| Crystal | Space group | System | observed | Method | Remark | Result |
|---|---|---|---|---|---|---|
| tetragonal BaCo2As2 | I4/mmm | (101) facet, 7.4 Å film | - | DFT (PBEsol) | doubtful | density of states within about 0.2 eV of the Fermi level 0.608 states/eV per atom |
| α-Sr2CrO4 | I4/mmm | - | - | PBEsol+U | - | net moment 0.29 μB/atom |
| trigonal In2AsP | P3m1 | (11-20) facet, 6.3 Å film | - | DFT (PBEsol) | - | surface energy 0.59 J/m2 |
| monoclinic SnSi2N4 | P2_1/m | B-for-Si substitution (site 2 of 2), 1 in 8 | - | DFT (r2SCAN) | - | substitution energy 3.40 eV |
| B33 HfNi | Cmcm | - | - | DFT (PBE) | - | calculated band gap 0.00 eV |
| monoclinic LuTaS2Se2 | Pm | atomically thin sheet, 1 layer | - | PBE+D3(BJ) | - | mean distance to the nearest neighbour 2.527 Å; height between the outermost atoms 3.078 Å; lattice constant a 3.635 Å; lattice constant b 6.457 Å |
| HfTiO4 | Pmma | (100) surface, 5.8 Å film | - | DFT (r2SCAN) | - | electron affinity 4.06 eV |
| 2H-tungsten disulphide | - | atomically thin sheet, 3 layers | WS2 (R3m): ionisation energy 5.74 eV (film, 1 layer) | r²SCAN+rVV10 | - | ionization energy 5.44 eV |
| cubic strontium fluoride | Fm-3m | (111) facet, 10.1 Å film | surface energy 0.356 J/m² (single crystal, (111) face, cleavage) | DFT (PBEsol) | doubtful: it includes the strain energy of another functional's geometry | surface energy 0.41 J/m2 |
| hexagonal EuCo2Al9 | P6/mmm | neutral Al interstitial, 24-atom cell | - | DFT (PBE) | - | density of states within about 0.4 eV of the Fermi level 0.487 states/eV per atom; spin polarisation near the Fermi level 43.42 %; net spin moment of the cell 14.14 μB; largest spin moment on one atom 6.608 μB |
| orthorhombic Hg2ZnTe3 | Imm2 | (010) facet, 20.6 Å film | - | rSCAN | - | electron affinity 4.56 eV |
| orthorhombic In3P2As | C222 | neutral missing P atom (site 1 of 3), 24-atom cell, from the pure elements | - | DFT (PBE) | - | defect formation energy 2.24 eV |
| orthorhombic Co4NiPt2Cu5 | Pmm2 | - | - | DFT (r2SCAN) | - | net moment 0.75 μB/atom |
| orthorhombic Si7C | Amm2 | neutral missing Si atom (site 2 of 5), 32-atom cell | - | DFT (r2SCAN) | - | mean outward shift of the defect site's first shell of neighbours -0.383 Å; largest shift of a host atom 0.606 Å |
| RhCo3Si4 | R3 | Ag substituting for Rh, under +1.6% of biaxial strain in the (0001) plane ({111} on the underlying cubic axes), 1 in 4 | - | DFT (PBEsol) | doubtful: it includes the strain energy of another functional's geometry | substitution energy 3.02 eV |
| hexagonal Ta5Si3 | P63/mcm | neutral N interstitial, 32-atom cell | - | DFT (r2SCAN) | - | density of states within about 0.4 eV of the Fermi level 0.434 states/eV per atom |
| tetragonal YScInN3 | I4mm | - | - | DFT (PBEsol) | without LO-TO splitting | top optical phonon 576 cm-1 |
| Si | C2/m | (001) surface, 7.9 Å film, hydrogen-capped | - | HSE06@PBE | - | ionization energy 5.36 eV |
| monoclinic TeSe5 | C2 | - | - | DFT (PBEsol) | - | energy of formation -0.01 eV/atom |
| corundum-type indium sesquioxide | R-3c | (0001) facet, 9.8 Å film | In2O3 (Ia-3): ionisation energy 8.15 eV | DFT (r2SCAN) | - | ionization energy 6.55 eV |
| Hf2V2CN3 | C2/m | (010) surface, 4.6 Å film | - | DFT-LDA | doubtful: it includes the strain energy of another functional's geometry | surface energy 3.27 J/m2 |
| monoclinic TaWSe4 | C2/m | atomically thin sheet, 1 layer | - | PBE+D3(BJ) | - | work function 5.27 eV |
| tetragonal NaLiCu2TiSe4 | P-42m | - | - | DFT-LDA | doubtful: it includes the strain energy of another functional's geometry | energy of mixing from NaCu3TiSe4 and NaLi3TiSe4 in the P-43m structure -15.33 meV/atom |
| Tl2Ga2SeTe2S | Pm | - | - | PET-OMAD-S (machine-learned potential) | - | energy of formation -0.43 eV/atom |
| cubic MgO (magnesia) | Fm-3m | (110) facet, 15.0 Å film | MgO (Fm-3m): electron affinity 1 eV | DFT (PBEsol) | - | electron affinity 2.57 eV |
| orthorhombic Fe2PtNi | Pmmm | (110) facet, 8.5 Å film | - | DFT (PBEsol) | - | net moment 1.66 μB/atom |
| rocksalt lead(II) selenide | - | (110) facet, 4.4 Å film | bulk PbSe (rocksalt, Fm-3m): smallest direct gap 0.29 eV (300 K) | HSE06@PBE | - | calculated smallest direct gap 2.281 eV |
| rutile CrO2 | P42/mnm | (001) surface, 5.8 Å film | - | DFT (PBEsol) | - | electron affinity 5.60 eV |
| rhombohedral In2GaAlO6 | R3 | neutral missing Ga atom, 40-atom cell, from the pure elements | - | PET-OMat-S (machine-learned potential) | - | defect formation energy 8.27 eV |
| orthorhombic Al2GaP2As | Imm2 | - | - | PBEsol+D3(BJ) | doubtful: it includes the strain energy of another functional's geometry | energy of formation -0.41 eV/atom |
| In5Al3P8 | R3m | neutral In vacancy (site 5 of 5), 48-atom cell | - | PBE+D3(BJ) | doubtful: the moment doesn't fit the electron count, so bands are partly filled on this k-mesh | net spin moment of the cell 1.192 μB; largest spin moment on one atom 0.281 μB |
| α-PbO2-type germanium oxide | Pbcn | (010) facet, 10.8 Å film | - | DFT (PBEsol) | - | ionization energy 7.76 eV |